Simulation summary

With PBEsol, we obtain for CsRbH2I4 (space group I422) a cell volume per atom of 38.8 Å^3/atom.
With optPBE-vdW, we obtain for ZrO2 (space group C2/m) a cell volume per atom of 15.2 Å^3/atom. Measurements on ZrO2 (P21/c) find a volume of 11.73 Å³/atom (298 K, diffraction).
Calculations on AgPd (space group Fd-3m) with r2SCAN yield a cell volume per atom of 15.9 Å^3/atom.
With HSE06, we obtain for Ag2AcBSeS3 (space group P1) (remark: doubtful) a cell volume per atom of 20.9 Å^3/atom.
Calculations on TaNaOCl4 (space group C2) with MACE-MPA-0+D3(BJ) (machine-learned potential) yield a cell volume per atom of 22.9 Å^3/atom.
With PBEsol, we obtain for SnRhRuTi (space group F-43m) a cell volume per atom of 15.3 Å^3/atom.
With r2SCAN, we obtain for ZnMgS2 (space group Pna21) ((001) biaxial strain, ε = +0.5%) a cell volume per atom of 21.3 Å^3/atom.
With PBEsol+SOC, we obtain for AgPtPd2 (space group P4/mmm) a cell volume per atom of 15.1 Å^3/atom.